We ran revPBE on a (001)-oriented surface of stishovite (SiO$_{2}$) (film 5.4 angstroms in thickness) and found that its theoretical band gap is 4.3 eV. When bulk SiO2 (P42/mnm) is measured, the optical gap is 8.75 eV (single crystal, 290 K, optical absorption threshold). We ran GGA-PBEsol on a (10$\bar{1}$0)-oriented surface of Pb4 S3 Se1 [R$\bar{3}$m] (film 6.1 angstroms in thickness) and found that its ionization energy is 4.6 eV. When a (001)-oriented surface of Co [Fm$\bar{3}$m] (film 12.1 angstroms in thickness) is calculated with GGA-PBEsol, the mean distance to the nearest neighbour is 2.424 Å, the distance between the film's outermost nuclei is 10.29 Å and the shortest distance between two atoms is 2.405 Å. We ran GGA-PBEsol on a neutral vacancy on the gallium sublattice (VGa) (next to 1 Ga and 3 S) in a sheet of Ga2 S1 Se1 (36 atoms/cell) (remark: doubtful) and found that its work function is 6.0 eV.